- ordered Mg0.4Zn0.6Te [R3m]: DFT (PBEsol) volume 30 Å³ per atom
- HfSiO4 (hafnium silicate) [F-43m], -0.8% biaxial strain in the (001) plane: DFT (PBEsol) volume 23 Å³ per atom [measured: unstrained HfSiO4 (I41/amd): volume 10.73 Å³/atom (diffraction)]
- FeB-type hafnium monosilicide [Pnma]: r2SCAN meta-GGA volume 17 Å³ per atom [measured: volume 16.97 Å³/atom (diffraction)]
- PtPdSe4 [P21/c], +3% biaxial strain in the (001) plane: rev-vdW-DF2 volume 21 Å³ per atom